Computed values

## F<sub>4</sub>KY in #166, (11-20) surface plane, film thickness 4.0 Å
HSE06@PBE results
computed minimum direct band gap: 8.614 eV

## HfTaC2 in P-4m2
PET-MAD-S 1.6 (machine-learned potential) results
K<sub>0</sub>: 188 GPa

## S<sub>2</sub>W in #194, 2D sheet, thickness of 2 layers
HSE06@PBE results
EA: 3.60 eV
lab value: S2W (R3m): electron affinity 3.62 eV (film, 1 layer, inverse photoemission with UPS)

## Au3CuSn4 in C2/m, (100) surface, 10.8 Å film
PW91 results
electron work function: 4.19 eV